First-principles data

| Crystal | Space group | System | measured | Functional | Remark | Result |
|---|---|---|---|---|---|---|
| fcc Hf | - | - | - | DFT-r2SCAN | - | DOS within ~0.2 eV of EF 1.339 states/eV per atom; ⟨vF⟩ 4.832 10⁵ m/s |
| Al4La | I4/mmm | - | density = 4.08 g/cm³ (tetragonal, X-ray density), a = 4.43 Å (BaAl4 type) | DFT-PBEsol | - | mass per unit volume 3.949 g cm⁻³; ⟨dNN⟩ 2.734 Å; a-axis length 4.296 Å; c-axis lattice parameter 11.25 Å; ⟨dNN⟩ (La site, 16-fold coordination) 3.416 Å |
| B32 ZnLi | - | - | - | DFT-PBEsol | - | bulk resistivity at room temperature 7.3 micro-ohm cm |
| HfZr3N4 | P-6m2 | - | - | DFT-r2SCAN | - | E_form -1.89 eV/atom |
| cubic Rb2Te | - | - | - | GW (G₀W₀@PBE) | - | theoretical lowest direct band-gap energy E_dir 3.631 eV |
| TaTiGe2 | P4/mmm | - | - | DFT-PBEsol | - | E_form -0.24 eV/atom |
| ordered Ge0.5Si0.5C | P-4m2 | +1% axial strain in the [001] direction | - | revPBE+D3(BJ) | - | electron band mass 0.30 m₀ |
| PdRb2F6 | Fm-3m | - | - | DFT-PBEsol | - | softest optical mode frequency at q = 0 (negative if unstable) 56.34 cm-1 |
| Mo | Im-3m | - | plasma energy = 7.2 eV (295 K, Drude fit); Mo (Im-3m): product of resistivity and mean free path = 6.2 10⁻¹⁶ Ω m² (film, 295 K, by Fuchs' model, Fuchs-Sondheimer fit of resistivity against thickness) | DFT-PBE | - | DOS within ~0.2 eV of EF 0.634 states/eV per atom; ⟨vF⟩ 7.815 10⁵ m/s; polarization-averaged intraband plasma energy 8.537 eV; directionally averaged resistivity–mean free path product 6.093 10⁻¹⁶ Ω m² |
| InAl2PAs2 | P3m1 | -2.25% uniaxial strain along [1-100] | - | PET-OMat-S (machine-learned potential) | - | strain energy per atom 3.479 meV atom⁻¹; axial stress under uniaxial loading (tensile positive) -2.030 GPa |
| antifluorite Rb2S | Fm-3m | - | volume = 37.31 Å³/atom (diffraction) | DFT-PBEsol | - | volume 37.2 Å³ per atom |
| Al4Cu | I4/mmm | - | - | DFT-PBEsol | - | bulk resistivity at room temperature 4.7 micro-ohm cm |
| Cu2CaSi2 | I4/mmm | - | volume = 16.32 Å³/atom (diffraction) | DFT-PBEsol | - | volume 15.8 Å³ per atom |
| T2-MgAl2C2 | P-3m1 | at 4 GPa | - | HSE06@PBE | - | theoretical lowest direct band-gap energy E_dir 3.882 eV |
| cubic perovskite CdCsF3 | Pm-3m | +1% biaxial strain parallel to (001) | - | rSCAN | - | strain energy per atom 0.854 meV atom⁻¹; average in-plane normal stress (+ tensile, − compressive) 1.250 GPa |
| NaCl | - | (001) biaxial strain, ε∥ = +1.5%, ε⊥ = 0 | NaCl (Fm-3m): highest zone-centre phonon = 164 cm⁻¹ (film, far-infrared transmission) | DFT (LDA) | without LO-TO splitting | maximum zone-center phonon frequency (no LO-TO splitting) 198 cm-1 |
| Li2CAs2 | I4/mmm | - | - | DFT (LDA) | doubtful: the cell is unstable against strain in DFT | C11 34.83 GPa; C12 13.25 GPa; C13 17.57 GPa; C33 18.18 GPa; C44 -2.87 GPa |
| YNiSb | F-43m | at 3 GPa | YNiSb (F-43m) at ambient pressure: volume = 20.96 Å³/atom (diffraction) | rSCAN | - | volume 20.5 Å³ per atom |
| RbKH2 | P4/mmm | - | - | DFT (LDA) | doubtful: it includes the strain energy of another functional's geometry | ΔE_mix vs. Fm-3m KH and Fm-3m RbH 9.384 meV atom⁻¹ |
| MoW2VC4 | Pmm2 | - | - | DFT-r2SCAN | - | volume 10.1 Å³ per atom |
| YLiSe2 | R-3m | - | - | DFT-PBEsol | - | a-axis length 4.012 Å; c-axis lattice parameter 19.15 Å; mass per unit volume 4.736 g cm⁻³; ⟨dNN⟩ 2.803 Å |
| dolomite MgCaC2O6 | R-3 | 4 GPa | MgCaC2O6 (R-3) at ambient pressure: highest zone-centre phonon = 1441 cm⁻¹ (295 K, Raman) | PET-OMAD-S (machine-learned potential) | without LO-TO splitting | maximum zone-center phonon frequency (no LO-TO splitting) 1448 cm-1 |
| LiNO3 | R-3c | - | - | DFT-PBEsol | - | electron band mass 3.69 m₀ |
| wurtzite CdS | P63mc | 1.5 GPa | CdS (hexagonal, P63mc) at ambient pressure: electron mass = 0.21 m_e | PBE+D3 | - | electron band mass 0.13 m₀ |